{"formula": "BeHg₃TeS₃", "sg": "R3m, rhombohedral", "case": "uniaxial [11̄00] strain of -2.4%", "xc": "PBEsol", "cell volume per atom [Å³ per atom]": 23.9}
{"formula": "Ta₂O₅", "sg": "Pmmn, orthorhombic", "case": "(001) in-plane biaxial strain of -1%", "xc": "r2SCAN+SOC", "cell volume per atom [Å³ per atom]": 13.6, "measured": "unstrained Ta2O5 (Pmmm): volume 12.73 Å³/atom (diffraction)"}
{"formula": "ZrSi₂C₃", "sg": "Imm2, orthorhombic", "case": "uniaxial [010] strain of -3%", "xc": "HSE06", "calculated E_gap [eV]": 1.26}
{"formula": "Ag₂ZnSiTe₄", "sg": "I4̄, tetragonal", "xc": "HSE06", "cell volume per atom [Å³ per atom]": 30.1}
{"formula": "Cu₃N", "sg": "Pm3̄m, cubic", "xc": "HSE06", "remark": "without LO-TO splitting", "maximum zone-center phonon frequency (no LO-TO splitting) [cm⁻¹]": 661, "measured": "Cu3N (cubic anti-ReO3, Pm-3m): highest zone-centre phonon 629.1 cm⁻¹ (film, FTIR reflectivity and transmissivity)"}
{"formula": "Pt3Al", "sg": "P-6m2", "case": "on the lattice of Au3Al", "xc": "r2SCAN", "density of states N(E) averaged over approximately E_F ± 0.2 eV [states/eV per atom]": 0.528, "direction-averaged Drude plasma frequency [eV]": 5.657, "ħω_p,ab [eV]": 6.028, "Drude plasma frequency for light polarized along c [eV]": 4.831, "⟨ρλ⟩ (orientational average) [10⁻¹⁶ Ω m²]": 9.875, "(ρλ)_ab [10⁻¹⁶ Ω m²]": 8.078}
{"formula": "SrZrO₃", "sg": "C2/m, monoclinic", "xc": "r2SCAN+D3(BJ)-ATM", "mean clamped-ion dielectric constant": 3.757, "n_∞ (orientational average)": 1.938}
{"formula": "CaRuN", "sg": "P42/mmc", "xc": "PET-OMAD-S (machine-learned potential)", "Voigt–Reuss–Hill shear modulus [GPa]": 64.03, "VRH Young's modulus [GPa]": 163.5, "second-order elastic constant C11 [GPa]": 401.9, "second-order elastic constant C12 [GPa]": 79.71, "second-order elastic constant C13 [GPa]": 57.11, "second-order elastic constant C33 [GPa]": 111.3}
{"formula": "MgSc₂ZrO₆", "sg": "R3, rhombohedral", "xc": "PBEsol", "second-order elastic constant C33 [GPa]": 239.5, "second-order elastic constant C44 [GPa]": 78.14, "polycrystalline Poisson's ratio ν (Hill average)": 0.299, "longitudinal acoustic velocity (polycrystalline average) [km/s]": 7.936, "polycrystalline transverse sound velocity [km/s]": 4.247, "elastic-constant Debye temperature T_D [K]": 625.0}
{"formula": "Rb₂Ca₂H₄ClF", "sg": "I4/mmm, tetragonal", "xc": "LDA", "cell volume per atom [Å³ per atom]": 18.6}
{"formula": "HfPdIn₂", "sg": "P4/mmm, tetragonal", "xc": "r2SCAN+SOC", "density of states N(E) averaged over approximately E_F ± 0.2 eV [states/eV per atom]": 0.349, "Fermi-surface average of v_F [10⁵ m/s]": 6.517}
{"formula": "CdZn3S3Se", "sg": "R3m", "case": "+4.5% shear strain between [0001] and [11-20]", "xc": "B3PW91", "calculated E_gap [eV]": 2.62}